DFT results

When monoclinic Ga6NbTi (space group C2/m) is calculated with DFT-PBE, the calculated band gap Eg is 0.0 eV.
We ran PBEsol+SOC on tetragonal ordered Hf0.5Zr0.5N (space group P4/mmm) (+2% uniaxial deformation along [100]) and found that its calculated band gap Eg is 0.0 eV.
When a nanosheet of GaSe is calculated with PBE0@PBE, the calculated band gap Eg is 3.5 eV.
When NaAlAsI (space group Fmmm) (+1% biaxial strain in the (010) plane) is calculated with DFT-PBEsol, the calculated band gap Eg is 1.0 eV.
We ran HSE06@PBE on NaLaZr2O6 (space group I-42m) (+3% biaxial strain in the (001) plane) and found that its calculated band gap Eg is 5.4 eV.
We ran DFT-PBE on tetragonal ordered Hf0.5Zr0.5Se2 (space group P-4m2) and found that its calculated band gap Eg is 0.3 eV.
When monoclinic Al3As2P (space group Cc) is calculated with HSE06@PBE, the calculated band gap Eg is 2.2 eV.
In experiments on SSeW (P3m1), the optical gap is 1.84 eV (film, 1 layer, photoluminescence band centre). We ran PBE0@PBE on hexagonal SSeW (space group P-6m2) and found that its calculated band gap Eg is 1.9 eV.